DFT results

We ran r2SCAN+rVV10 on AgYTeSe (Cmm2, No. 35) and found that its atomic volume is 26.6 A^3/atom.
We ran r2SCAN+rVV10 on C14H10N4 (P-1) and found that its atomic volume is 9.3 A^3/atom. Experimentally, C14H10N4 (P-1) has a volume of 9.92 Å³/atom (296 K, diffraction).
When Ga2Nb5Ge (I4/mcm, No. 140) is calculated with DFT-r2SCAN, the atomic volume is 16.8 A^3/atom.
We ran DFT-r2SCAN on CdZnO2 (Cm) and found that its atomic volume is 12.6 A^3/atom.
We ran DFT-r2SCAN on La2Cu3Zn (Fmmm) and found that its atomic volume is 21.2 A^3/atom.
When InMg3Ca4 (R-3m, No. 166) is calculated with DFT-r2SCAN, the atomic volume is 30.2 A^3/atom.
We ran DFT-r2SCAN on Mn2BaAsP (I4mm, No. 107) and found that its atomic volume is 22.3 A^3/atom.
When Ru3Ti2As2 (R3m, No. 160) is calculated with DFT-r2SCAN, the atomic volume is 15.0 A^3/atom.